First-principles data

We ran DFT-PBEsol on orthorhombic ruthenium diboride (#59) (remark: without LO-TO splitting) and found that its highest zone-center phonon is 832 cm⁻¹.
When orthorhombic Ti2NbN3 (#71) is calculated with TPSS, the density of states within about 0.4 eV of the Fermi level is 0.427 states/eV per atom.
When orthorhombic V3N5 (#63) is calculated with DFT-PBEsol, the density is 4.493 g/cm³, the mean distance to the nearest neighbour is 1.842 Å, the lattice constant a is 3.687 Å, the lattice constant b is 9.420 Å, the lattice constant c is 9.485 Å and the mean distance from the V site to its 6 nearest neighbours is 1.952 Å.
We ran MACE-MPA-0+D3(BJ) (machine-learned potential) on trigonal CdZnO2 (#156) (remark: without LO-TO splitting) and found that its highest zone-center phonon is 531 cm⁻¹.
When rhombohedral Cd4SnSe4Te (#160) is calculated with PET-OMat-S (machine-learned potential), the lowest optical phonon at the zone centre (negative if imaginary) is -30.16 cm⁻¹.
In experiments on Mg2SiO4 (Pnma), the volume is 10.37 Å³/atom (diffraction). We ran MACE-MPA-0 (machine-learned potential) on tetragonal magnesium orthosilicate (#139) and found that its volume is 9.4 Å³ per atom.
We ran DFT (r2SCAN) on orthorhombic Pb5SSe4 (#71) (+3.6% uniaxial strain along [001]) and found that its electron effective mass is 0.16 electron masses.
As measured, WMoS4 (alloy, P63/mmc) has a band gap of 1.4 eV (photoluminescence at ambient conditions). When WMoS4 (P-3m1) is calculated with DFT-PBE, the theoretical band gap is 0.90 eV.
We ran DFT-PBE on cubic titanium orthosilicate (#216) (at 6 GPa) and found that its mean electronic relative permittivity is 2.554, its long-wavelength refractive index (mean over directions) is 1.598 and its birefringence (extraordinary less ordinary index) is 0.000.
When tetragonal NbNi4 (#87) is calculated with PBE+D2, the density of states within about 0.2 eV of the Fermi level is 1.076 states/eV per atom.
We ran RPBE on Y2CdSe4 (P3m1) (P3m1 order with 50% unlike pairs) (remark: doubtful: it includes the strain energy of another functional's geometry) and found that its energy relative to the P-6m2 order is 45.97 meV/atom.
When tetragonal MnPt4 (#139) is calculated with DFT-PBE, the magnetic moment is 0.77 μB per atom.
When monoclinic In3Al2As5 (#8) (+0.75% biaxial strain in the (001) plane) is calculated with DFT (r2SCAN), the volume is 26.3 Å³ per atom.
When pyrochlore lutetium titanate (-3% biaxial strain in the (001) plane) is calculated with DFT (r2SCAN), the energy relative to the unstrained cell is 29.67 meV/atom and the mean in-plane stress, positive in tension is -14.32 GPa.
When rhombohedral silver bismuth selenide (#166) (+3% uniaxial strain along [0001], other dimensions held) is calculated with DFT-PBE, the energy relative to the unstrained cell is 4.595 meV/atom and the uniaxial stress, positive in tension is 1.908 GPa.
We ran DFT (r2SCAN) on rhombohedral Li2SbNbO6 (#148) and found that its hole mass (harmonic mean over directions) is 2.221 m_e, its shear modulus (Hill average) is 108.5 GPa, its Young's modulus (Hill average) is 264.4 GPa, its elastic constant C11 is 288.1 GPa and its elastic constant C12 is 55.02 GPa.